MoWTi2Si2Ge6 (space group C2) by r2SCAN -> average distance between W and its 14 nearest neighbours 2.900 Å, average distance between Mo and its 14 nearest neighbours 2.901 Å
AlScZr2 (space group P4mm) by MACE-MPA-0 (machine-learned potential) -> minimum optical phonon frequency ω_min at the Γ point (imaginary modes negative) 91.28 cm^-1
HfTiS4 (space group P2/m) by HSE06+D3 -> mean atomic volume 21 Å^3/atom
B2 AuMg, +2.25% biaxial strain in the (001) plane by PBEsol -> electronic density of states near the Fermi level (within about 0.2 eV) 0.282 states/eV per atom, average band velocity magnitude at EF 13.41 10⁵ m/s, E(ε) − E(0) 3.119 meV/atom, mean in-plane normal stress in the tension-positive convention 1.609 GPa
NbMoSeTe3 (space group P3m1), -3% biaxial strain in the (0001) plane by N12-SX -> maximum spin magnetic moment on a single atom 0.312 μ_B
lithium zinc nitride (space group F-43m), +1% uniaxial strain along [111] by PBEsol+D3 -> mean atomic volume 9 Å^3/atom [measured: unstrained LiZnN (F-43m): volume 9.67 Å³/atom (diffraction)]
Ni3InSnSe2 (space group R-3m) by LDA -> mean atomic volume 16 Å^3/atom
Na2YSbO4 (space group P2/m) by r2SCANh -> computed band-gap energy 2.2 eV
SrPbSSe (space group R3m) by PBEsol -> electron effective mass 0.22 m0
Li2SrGeS4 (space group I-42m) by LDA -> mean atomic volume 20 Å^3/atom [measured: volume 20.73 Å³/atom (293 K, diffraction)]
MoCoPt2 (space group Cmcm) by EAM (force field) -> highest zone-center phonon frequency of the computed cell 224.4 cm^-1, mixing enthalpy with respect to P63/mmc MoCo3 and P63/mmc MoPt3 -84.42 meV/atom
Ir2CuAl (space group Fm-3m) by HSE06 -> heat of formation -0.5 eV/atom
WMoSn (space group I4/mmm), +1% biaxial strain in the (001) plane by r2SCAN -> minimum optical phonon frequency ω_min at the Γ point (imaginary modes negative) 64.54 cm^-1
Pd5In (space group P-62m), on the lattice of Ag5In by HSE06 -> computed band-gap energy 0.0 eV
W2PtPd3 (space group Pmm2) by PET-MAD-S 1.6 (machine-learned potential) -> minimum optical phonon frequency ω_min at the Γ point (imaginary modes negative) 65.98 cm^-1
tungsten trisulfide (space group Imma) by PET-MAD-S 1.6 (machine-learned potential) -> heat of formation -0.4 eV/atom